{"formula": "tetragonal Co1 Mn2 Pd1", "sg": "P4/mmm, tetragonal", "xc": "DFT (PBE)", "density of states within about 0.2 eV of the Fermi energy [states/eV per atom]": 0.483, "average vF [10⁵ m/s]": 3.200, "spin polarization near the Fermi level [%]": 68.83, "highest spin moment of any atom [μB]": 3.434}
{"formula": "rhombohedral Al1 As1 Ga1 Sb1", "sg": "R3m, rhombohedral", "case": "+2% biaxial strain in the (0001) plane", "xc": "DFT (PBE)", "(0001) out-of-plane strain [%]": -0.903}
{"formula": "orthorhombic Ca2 Ni3 O5", "sg": "Immm, orthorhombic", "xc": "CHGNet 0.3.0 (machine-learned potential)", "remark": "without LO-TO splitting", "top zone-centre optical mode [cm-1]": 503}
{"formula": "WMoSe4", "sg": "P-6m2", "xc": "DFT (LDA)", "formation energy from the elements [eV per atom]": -0.7}
{"formula": "anatase hafnia", "case": "at 9 GPa", "xc": "DFT (PBE)", "calculated Eg^dir [eV]": 4.751, "experiment": "HfO2 (phase not stated) at ambient pressure: smallest direct gap = 5.9 eV"}
{"formula": "In2GaP3", "sg": "I-4m2", "xc": "DFT (PBEsol)", "remark": "without LO-TO splitting", "top zone-centre optical mode [cm-1]": 342}
{"formula": "cubic O2 Pb1 Sn1 Sr6", "sg": "Fm-3m, cubic", "xc": "SevenNet-0 (machine-learned potential)", "remark": "without LO-TO splitting", "top zone-centre optical mode [cm-1]": 264}
{"formula": "3R-gallium selenide", "case": "+0.8% biaxial strain in the (0001) plane", "xc": "PBE+D3(BJ)", "mean atomic volume [Å^3/atom]": 25, "experiment": "unstrained GaSe (P63/mmc): volume = 24.24 Å³/atom (diffraction)"}
{"formula": "monoclinic Mo7 Ta1", "sg": "C2/m, monoclinic", "xc": "DFT (PBEsol)", "density of states within about 0.2 eV of the Fermi energy [states/eV per atom]": 0.547}
{"formula": "trigonal O2 S1 Sr3", "sg": "P-3m1, trigonal", "xc": "DFT (PBEsol)", "mean atomic volume [Å^3/atom]": 20}
{"formula": "MnCoNi", "sg": "P3m1", "case": "-3% biaxial strain in the (0001) plane", "xc": "DFT (PBEsol)", "(0001) out-of-plane strain [%]": 1.383}
{"formula": "AgCrHfS4", "sg": "P2/m", "case": "+0.8% uniaxial strain along [100]", "xc": "DFT (PBEsol)", "highest spin moment of any atom [μB]": 2.772, "E_strain [meV atom⁻¹]": 0.361, "applied uniaxial stress (σ > 0 for tension) [GPa]": 0.802}
{"formula": "tetragonal Co1 Fe2 Ni1", "sg": "P4/mmm, tetragonal", "case": "-2.25% biaxial strain in the (001) plane", "xc": "PET-OMat-S (machine-learned potential)", "mean atomic volume [Å^3/atom]": 11}
{"formula": "tetragonal I1 Ni8 P1", "sg": "P-4, tetragonal", "xc": "DFT (r2SCAN)", "calculated E_gap [eV]": 0.0}
{"formula": "trigonal N6 Sc5 Y1", "sg": "P-3m1, trigonal", "xc": "PET-OMAD-S (machine-learned potential)", "formation energy from the elements [eV per atom]": -2.0}
{"formula": "monoclinic Lu1 O7 Sc1 Si2", "sg": "C2, monoclinic", "case": "at 8 GPa", "xc": "vdW-DF-cx", "mean atomic volume [Å^3/atom]": 11}
{"formula": "CuPt-ordered In2PAs", "sg": "R3m", "case": "+3% biaxial strain in the (0001) plane, other dimensions held", "xc": "GFN1-xTB (tight binding)", "E_strain [meV atom⁻¹]": 19.53, "⟨σ∥⟩ (tension positive) [GPa]": 3.582}
{"formula": "monoclinic ordered Sn0.25Ge0.75O2", "sg": "P2, monoclinic", "case": "-2% uniaxial strain along [001]", "xc": "DFT (r2SCAN)", "mean atomic volume [Å^3/atom]": 10}
{"formula": "orthorhombic PbZrO3 (PZO)", "sg": "Amm2, orthorhombic", "xc": "HSE06@PBE", "calculated Eg^dir [eV]": 3.941}
{"formula": "CaWO4", "sg": "I41/a", "case": "-1% biaxial strain in the (001) plane", "xc": "DFT (PBE)", "(001) out-of-plane strain [%]": 0.785}
{"formula": "orthorhombic Ga2 In2 Se1 Te3", "sg": "Fmm2, orthorhombic", "xc": "PET-OMAD-S (machine-learned potential)", "mean atomic volume [Å^3/atom]": 28}
{"formula": "Ti2NbVO8", "sg": "Pmmm", "case": "+2% biaxial strain in the (100) plane", "xc": "DFT (LDA)", "density of states within about 0.4 eV of the Fermi energy [states/eV per atom]": 0.430, "spin polarization near the Fermi level [%]": 50.55, "highest spin moment of any atom [μB]": 0.953}
{"formula": "cubic Au1 Cr4 In1 S8", "sg": "F-43m, cubic", "xc": "DFT (PBEsol)", "lattice parameter along the a axis [Å]": 10.08, "density ρ [g/cm³]": 5.033, "nearest-neighbor distance averaged over all atoms [Å]": 2.381}
{"formula": "orthorhombic C1 Ge4", "sg": "Imma, orthorhombic", "xc": "PW91", "remark": "doubtful: it includes the strain energy of another functional's geometry", "formation energy from the elements [eV per atom]": 0.6}